Computed values

formula; space group; case; theory; volume per atom [Å³/atom]; experiment
BC8 Si; -; uniaxial strain ε = +3.6% along [001]; WC; 18.5; unstrained Si (Ia-3): volume 18.26 Å³/atom (diffraction)
spinel CdIn2O4; -; under 4 GPa pressure; r²SCAN; 13.7; CdIn2O4 (Fd-3m) at ambient pressure: volume 13.75 Å³/atom (diffraction)
Bi4 Cd5 Sr1; No. 164; uniaxial strain ε = +0.5% along [11-20]; r²SCAN; 31.1; -
Fe2 K6 O5; No. 8; uniaxial strain ε = +0.8% along [001]; r²SCAN; 19.9; -
Ge1 Si1 Ta1; No. 151; uniaxial strain ε = -0.8% along [0001]; r²SCAN; 15.1; -
C6H8Al2O4; No. 2; under 3 GPa pressure; PET-OMat-S+D3(BJ) (machine-learned potential); 8.6; -
Ir2 Ni1; No. 164; -; HSE12s; 12.9; -
Ge1 P1 Pt5; No. 123; -; r²SCAN; 15.3; -
bcc Ar; No. 229; under 6 GPa pressure; rVV10; 24.3; -
O8 U3; No. 65; relaxed from Cmmm; r²SCAN; 15.3; O8 U3 (C222): volume 15.08 Å³/atom (diffraction)
Ag1 Al3 Cu3; No. 107; -; GGA-PBEsol; 13.6; -
Al3 As7 Ga3 In1; No. 160; (0001) in-plane biaxial strain of -2.25%; GFN1-xTB (tight binding); 22.5; -